First-principles data

compound & space group & case & theory & remark & result & experiment \\
\hline
InLi7O4 & C2/m & - & DFT-PBE & - & avg. NN distance at the Li site (2 neighbors) 1.844 angstrom & - \\
In5SbAs4 & R3m & - & MACE-MPA-0 (machine-learned potential) & - & volume 31.0 Å^3/atom & - \\
Ba$_{2}$FeNbO$_{6}$ & P4/mmm & +3.6% [001] uniaxial strain & HSE03 & not the ground state & max. atomic spin moment m$_{s}$ 4.223 Bohr magnetons & - \\
PbLaFeTiO6 & F-43m & - & SCAN & doubtful: the run may have ended in a false, metastable or unconverged electronic or spin state & magnetization M 0.21 μB/atom & - \\
Nb$_{3}$Al$_{3}$C$_{5}$ & P6$_{3}$/mmc & - & SevenNet-0 (machine-learned potential) & - & formation energy from the elements -0.37 eV atom⁻¹ & - \\
ZrNb$_{3}$C$_{4}$ & R$\bar{3}$m & (0001) plane strained biaxially by +1.5% & DFT-PBE & - & near-Fermi-level density of states (DOS, window half-width ≈ 0.2 eV) 0.348 states/eV per atom; strain energy per atom 8.743 meV atom⁻¹; average in-plane stress (tensile positive) 8.023 GPa & - \\
hexagonal BeMnN2 & No. 194 & - & DFT-PBEsol & - & near-Fermi-level density of states (DOS, window half-width ≈ 0.2 eV) 0.368 states/eV per atom; spin polarisation of the electronic states near the Fermi level 97.61 %; max. atomic spin moment m$_{s}$ 0.982 Bohr magnetons & - \\
Ga$_{5}$Al$_{3}$P$_{4}$As$_{4}$ & Cm & - & SevenNet-l3i5+D3(BJ) (machine-learned potential) & - & Debye temperature from elastic constants 346.2 K & - \\
RuCuAl$_{12}$ & Amm2 & pressure: 5 GPa & DFT-PBE & - & near-Fermi-level density of states (DOS, window half-width ≈ 0.4 eV) 0.406 states/eV per atom & - \\
PtPdAuIn & Pmm2 & (001) plane strained biaxially by -0.5% & PET-OMat-S (machine-learned potential) & - & volume 17.2 Å^3/atom & - \\
Sr$_{2}$ZnMoO$_{6}$ & Fm$\bar{3}$m & - & PET-OMat-S (machine-learned potential) & - & volume 12.9 Å^3/atom & Sr2ZnMoO6 (I4/m): volume 12.46 Å³/atom (diffraction) \\
cubic BaZrO$_{3}$ & - & (001) plane strained biaxially by -1.5% & rigid-ion Morse (force field) & - & strain energy per atom 9.318 meV atom⁻¹; average in-plane stress (tensile positive) -7.006 GPa & - \\
ZrSeTe & - & two-dimensional (2D) nanosheet & DFT-PBEsol & - & mean in-plane stiffness (2D Young's modulus) 48.59 N/m & - \\
Si$_{6}$C$_{5}$Ge & Cm & (001) plane strained biaxially by +0.5% & DFT-PBE & - & lattice parameter a 17.12 angstrom; cell length b 3.181 angstrom; c-axis lattice parameter 5.301 angstrom; ρ 3.466 g/cm3; average nearest-neighbor distance 1.939 angstrom; d$_{min}$(C–first shell) 1.864 angstrom & - \\
GeSi$_{3}$O$_{8}$ & C2 & (001) plane strained biaxially by -1.5% & DFT-PBE & - & theoretical smallest direct gap 4.697 eV & - \\
Ba$_{2}$ZrSnO$_{6}$ & P4/mmm & - & SevenNet-l3i5 (machine-learned potential) & - & bulk modulus 147 GPa & - \\